Simulation summary

compound, space group, system, lab value, method, result
AlAs2B, P-4m2, -, -, PBEsol, ρ_calc 4.318 g/cm3; mean NN distance 2.216 Å; cell parameter a 3.647 Å; lattice parameter c 5.427 Å; average of the 4 shortest interatomic distances from the As site 2.279 Å
BeCdSSe, Cm, -, -, PBE, ρ_calc 4.532 g/cm3; mean NN distance 2.264 Å; cell parameter a 14.72 Å; lattice parameter b 3.843 Å; lattice parameter c 9.351 Å; cell angle beta (conventional cell) 105.0 °
AlBN2, P3m1, -, -, PBE, ρ_calc 3.288 g/cm3; mean NN distance 1.670 Å; cell parameter a 2.857 Å; lattice parameter c 14.10 Å; average of the 4 shortest interatomic distances from the B site 1.686 Å
HfO8Zr3, Cm, -, -, PBEsol, ρ_calc 5.513 g/cm3; mean NN distance 1.995 Å; cell parameter a 13.16 Å; lattice parameter b 3.969 Å; lattice parameter c 7.000 Å; cell angle beta (conventional cell) 107.1 °
Cr3ZnN, Pm-3m, -, -, PBEsol, ρ_calc 7.294 g/cm3; mean NN distance 2.041 Å; cell parameter a 3.770 Å; average of the 12 shortest interatomic distances from the Zn site 2.666 Å
Nb2W3, C2/m, -, -, PBEsol, ρ_calc 15.04 g/cm3; mean NN distance 2.747 Å; cell parameter a 13.14 Å; lattice parameter b 4.527 Å; lattice parameter c 2.763 Å; cell angle beta (conventional cell) 97.94 °
ZnSiN2, R-3m, -, -, PBE, ρ_calc 5.727 g/cm3; mean NN distance 2.003 Å; cell parameter a 2.844 Å; lattice parameter c 15.09 Å; average of the 6 shortest interatomic distances from the Si site 1.928 Å
GeSe8Si2Sn, P3, -, -, r2SCAN, ρ_calc 3.276 g/cm3; mean NN distance 2.300 Å; cell parameter a 6.475 Å; lattice parameter c 12.28 Å; first-shell ⟨d⟩ at the Se site 2.316 Å
Mo2S3Te, P-3m1, P3m1 order with 5% unlike pairs, -, PBE+D3(BJ), ρ_calc 6.099 g/cm3; mean NN distance 2.458 Å; cell parameter a 3.231 Å; lattice parameter c 25.04 Å
CsFeMo2O8, P-3m1, -, "a = 5.605, c = 8.012 Å (single crystal, single-crystal X-ray diffraction)", r2SCAN, ρ_calc 3.730 g/cm3; mean NN distance 1.903 Å; cell parameter a 5.720 Å; lattice parameter c 7.992 Å; average of the 6 shortest interatomic distances from the Fe site 1.986 Å
Bi2GeSb2Se7, P-3m1, -, -, rev-vdW-DF2, ρ_calc 6.587 g/cm3; mean NN distance 2.864 Å; cell parameter a 4.094 Å; lattice parameter c 22.35 Å; first-shell ⟨d⟩ at the Se site 2.926 Å
HfMoO8Ru2, P2/m, -, -, PBEsol, ρ_calc 7.557 g/cm3; mean NN distance 1.966 Å; cell parameter a 4.671 Å; lattice parameter b 3.063 Å; lattice parameter c 9.286 Å; cell angle beta (conventional cell) 90.68 °